First-principles data

ordered Mg0.5Cd0.5Ga2O4 [F-43m], under biaxial strain of +2% in the (001) plane, other dimensions fixed by GGA-PBE → lowest Γ-point phonon frequency excluding acoustic modes (imaginary reported as negative) 116.1 cm-1, relative permittivity ε_r (electronic contribution, averaged over directions) 4.271, long-wavelength index of refraction (isotropic average) 2.067
AlBNAs [P-6m2] by PET-MAD-S 1.6+D3(BJ) (machine-learned potential) → elastic tensor component C44 4.15 GPa
GaSb2P2As [P3m1] by PET-OMAD-S (machine-learned potential) (remark: doubtful: it relaxed to a cell whose proportions differ from the given one's by over 8%) → volume per atom 28.3 Å^3/atom
InGaTe2 [I4/mcm], +3.6% biaxial strain in the (001) plane by r²SCAN (remark: without LO-TO splitting) → highest-frequency Γ mode without LO–TO splitting 222 cm-1
LaMnSi2 [Cmcm] by GGA-PBE → lattice parameter a 4.159 Å, cell length b 17.73 Å, c lattice constant 4.026 Å, density 5.594 g/cm3, mean NN distance 2.565 Å, distance from manganese to the closest atom in its first coordination shell 2.372 Å [expt.: a = 4.191, b = 17.68, c = 4.073 Å (293 K, diffraction, on the paper's own axes)]
YSc2AlN4 [I-4m2] by GGA-PBE → heat of formation -1.49 eV per atom
Pb3S2Se [P-3m1] by GGA-PBEsol → calculated E_g^dir 0.187 eV
yavapaiite-type BaSnP2O8 by LDA (remark: doubtful) → harmonic mean of the directional hole effective masses 2.381 m0
Nb4CN2 [I4/mmm] by SevenNet-0 (machine-learned potential) → heat of formation -0.79 eV per atom
Bi2Co2Al2O9 [Pbam] by r²SCAN → largest atomic spin magnetic moment 0.000 μ_B
B2 CoAl, under 1.5 GPa by PET-OMAD-S (machine-learned potential) (remark: without LO-TO splitting) → highest-frequency Γ mode without LO–TO splitting 341 cm-1
ZrTa2C3 [P-3m1] by r²SCAN → heat of formation -0.88 eV per atom
SrPb [Cmcm] by GGA-PBEsol → volume per atom 35.4 Å^3/atom [expt.: volume 35.66 Å³/atom (diffraction)]
KTlAl2F8 [Cmmm] by GGA-PBEsol → volume per atom 13.4 Å^3/atom
Cs2BiPO4 [C2] by GGA-PBEsol → electron effective mass m* 1.09 m0
Al2S3 [P-3m1] by LDA → volume per atom 17.8 Å^3/atom
Cd2ZnI6 [P-3m1] by PET-OMAD-S+D3(BJ) (machine-learned potential) → volume per atom 31.1 Å^3/atom
Cu2SnS3 [Cc], -0.8% uniaxial strain along [010] by LDA → longest Sn bond length in the first coordination shell 2.496 Å, mean ε_trans 0.266 %
In2Te5 [I4/m] by PBEsol0 (remark: doubtful: the k-points may have missed a band edge, or a crossing of bands) → calculated band-gap energy 1.88 eV
Cu2MnBr6, two-dimensional crystal, both in-plane lattice constants changed by +3% by LDA → largest atomic spin magnetic moment 3.241 μ_B
MnZn [Pm-3m] by r²SCAN → net spin moment 1.87 μB/atom
MnSi [Pm-3m] by LDA (remark: doubtful: it includes the strain energy of another functional's geometry) → energy relative to the P213 phase 87.40 meV atom⁻¹
Te [Pm-3m] by HSE → calculated band-gap energy 0.00 eV [expt.: Te (P3121): band gap 0.33 eV]
SiSn [Fm-3m], -1.5% biaxial strain in the (001) plane by MACE-MPA-0 (machine-learned potential) → volume per atom 21.7 Å^3/atom